TaSiC2 (P3m1) / DFT (PBEsol) / elastic stiffness constant C33: 410.5 GPa / elastic stiffness constant C44: 47.03 GPa / Poisson's ratio νH in the Hill approximation: 0.321 / polycrystalline longitudinal sound velocity: 6.420 km/s / isotropic aggregate VS: 3.298 km/s / ΘD (elastic): 479.1 K
TiMoS4 (P-6m2) / GFN1-xTB (tight binding) (remark: doubtful: it relaxed to a cell whose proportions differ from the given one's by over 8%) / elastic stiffness constant C33: 80.14 GPa / elastic stiffness constant C44: 3.80 GPa
NbWS2Se2 (#156) / optB88-vdW / elastic stiffness constant C33: 52.22 GPa / elastic stiffness constant C44: 8.37 GPa / Poisson's ratio νH in the Hill approximation: 0.274
Pb2CdTe3 (P-3m1) / RPBE / elastic stiffness constant C33: 54.72 GPa / elastic stiffness constant C44: 24.60 GPa / Poisson's ratio νH in the Hill approximation: 0.291 / polycrystalline longitudinal sound velocity: 2.931 km/s / isotropic aggregate VS: 1.591 km/s / ΘD (elastic): 162.1 K
InAlAs2 (P3m1) / DFT (r2SCAN) / elastic stiffness constant C33: 139.5 GPa / elastic stiffness constant C44: 28.65 GPa / Poisson's ratio νH in the Hill approximation: 0.274 / Vickers hardness (empirical model): 5.291 GPa / polycrystalline longitudinal sound velocity: 4.875 km/s / isotropic aggregate VS: 2.719 km/s
Cd3S2Te (I-4m2) / r²SCAN+D3(BJ) / elastic stiffness constant C33: 61.63 GPa / elastic stiffness constant C44: 20.61 GPa / Poisson's ratio νH in the Hill approximation: 0.375 / polycrystalline longitudinal sound velocity: 3.773 km/s / isotropic aggregate VS: 1.690 km/s / ΘD (elastic): 187.1 K
AlIn2PSb2 (#119) / DFT (LDA) / elastic stiffness constant C33: 83.00 GPa / elastic stiffness constant C44: 36.98 GPa / Poisson's ratio νH in the Hill approximation: 0.281 / Vickers hardness (empirical model): 4.367 GPa / polycrystalline longitudinal sound velocity: 4.314 km/s / isotropic aggregate VS: 2.381 km/s
Ta3Hf2C5 (#166) / DFT (PBEsol) / elastic stiffness constant C33: 559.0 GPa / elastic stiffness constant C44: 251.0 GPa
CsSe2O6 (#227) / r²SCAN+D4 / elastic stiffness constant C33: 259.0 GPa / elastic stiffness constant C44: 100.8 GPa / Poisson's ratio νH in the Hill approximation: 0.214 / polycrystalline longitudinal sound velocity: 6.934 km/s / isotropic aggregate VS: 4.182 km/s / ΘD (elastic): 585.7 K
ordered Mg2Sn0.5Ge0.5 (#123) / DFT (r2SCAN) / elastic stiffness constant C33: 104.5 GPa / elastic stiffness constant C44: 42.22 GPa / Poisson's ratio νH in the Hill approximation: 0.181 / polycrystalline longitudinal sound velocity: 5.609 km/s / isotropic aggregate VS: 3.499 km/s / ΘD (elastic): 400.0 K
TaNb3C4 (R-3m) / DFT (PBEsol) / elastic stiffness constant C33: 563.9 GPa / elastic stiffness constant C44: 261.1 GPa / Poisson's ratio νH in the Hill approximation: 0.224 / polycrystalline longitudinal sound velocity: 8.051 km/s / isotropic aggregate VS: 4.804 km/s / ΘD (elastic): 711.9 K
cadmium iodide (#137), in the unit cell of HgI2 / DFT (LDA) / elastic stiffness constant C33: 19.31 GPa / elastic stiffness constant C44: 9.45 GPa / Poisson's ratio νH in the Hill approximation: 0.321; vs experiment: unstrained CdI2 (CdI2 type, P-3m1): Poisson's ratio = 0.305 (298 K, Hill average of single-crystal elastic constants, Brillouin scattering)
wurtzite GaAs (P63mc) / DFT (PBEsol) / elastic stiffness constant C33: 152.6 GPa / elastic stiffness constant C44: 34.45 GPa / Poisson's ratio νH in the Hill approximation: 0.249 / Vickers hardness (empirical model): 6.300 GPa / polycrystalline longitudinal sound velocity: 4.852 km/s / isotropic aggregate VS: 2.806 km/s; vs experiment: GaAs (F-43m): Poisson's ratio = 0.244 (isotropic average of measured elastic constants), nanoindentation hardness = 8.4 GPa, transverse speed of sound = 3.35 km/s (single crystal, 300 K, piezoelectrically active shear mode); GaAs (cubic, F-43m): longitudinal speed of sound = 5.2 km/s
CdPbS2 (#123) / rVV10 / elastic stiffness constant C33: 123.7 GPa / elastic stiffness constant C44: 20.88 GPa
wurtzite boron phosphide (#186) / DFT (LDA) / elastic stiffness constant C33: 482.1 GPa / elastic stiffness constant C44: 137.8 GPa / Poisson's ratio νH in the Hill approximation: 0.138 / Vickers hardness (empirical model): 25.53 GPa / polycrystalline longitudinal sound velocity: 11.47 km/s / isotropic aggregate VS: 7.434 km/s; vs experiment: BP (F-43m): Poisson's ratio = 0.19; BP (sphalerite, F-43m): Knoop hardness = 3200 kgf/mm²
InGaO3 (R32) / DFT (PBEsol) / elastic stiffness constant C33: 260.4 GPa / elastic stiffness constant C44: 67.67 GPa / Poisson's ratio νH in the Hill approximation: 0.326 / polycrystalline longitudinal sound velocity: 6.476 km/s / isotropic aggregate VS: 3.294 km/s / ΘD (elastic): 491.5 K
bismuth scandate (#161), pressure: 5 GPa / DFT (PBEsol) / elastic stiffness constant C33: 162.0 GPa / elastic stiffness constant C44: 57.51 GPa / Poisson's ratio νH in the Hill approximation: 0.329 / polycrystalline longitudinal sound velocity: 5.240 km/s / isotropic aggregate VS: 2.646 km/s / ΘD (elastic): 376.4 K
CuPt-ordered GaP0.5As0.5 (#160) / DFT (PBE) / elastic stiffness constant C33: 145.7 GPa / elastic stiffness constant C44: 40.63 GPa / Poisson's ratio νH in the Hill approximation: 0.226 / Vickers hardness (empirical model): 6.898 GPa / polycrystalline longitudinal sound velocity: 5.311 km/s / isotropic aggregate VS: 3.158 km/s
zinc chloride (#166) / PBE+D3(BJ) / elastic stiffness constant C33: 25.50 GPa / elastic stiffness constant C44: 5.18 GPa / Poisson's ratio νH in the Hill approximation: 0.295
1T-PtSe2 (P-3m1) / PBE+D3(BJ) / elastic stiffness constant C33: 64.63 GPa / elastic stiffness constant C44: 46.31 GPa / Poisson's ratio νH in the Hill approximation: 0.244 / polycrystalline longitudinal sound velocity: 3.639 km/s / isotropic aggregate VS: 2.117 km/s / ΘD (elastic): 258.8 K; vs experiment: PtSe2 (layered, P-3m1): C33 = 31.8 GPa (film, low-frequency Raman and coherent phonon spectroscopy)
AgLiCl2 (#156) / DFT (PBE) / elastic stiffness constant C33: 44.55 GPa / elastic stiffness constant C44: 5.54 GPa
AlGa2P3 (#156) / DFT (PBE) / elastic stiffness constant C33: 162.7 GPa / elastic stiffness constant C44: 43.91 GPa / Poisson's ratio νH in the Hill approximation: 0.240 / Vickers hardness (empirical model): 7.487 GPa / polycrystalline longitudinal sound velocity: 6.491 km/s / isotropic aggregate VS: 3.798 km/s
epsilon-titanium hydride (#139) / DFT (PBE) / elastic stiffness constant C33: 160.0 GPa / elastic stiffness constant C44: 16.53 GPa / Poisson's ratio νH in the Hill approximation: 0.427 / polycrystalline longitudinal sound velocity: 6.634 km/s / isotropic aggregate VS: 2.366 km/s / ΘD (elastic): 414.7 K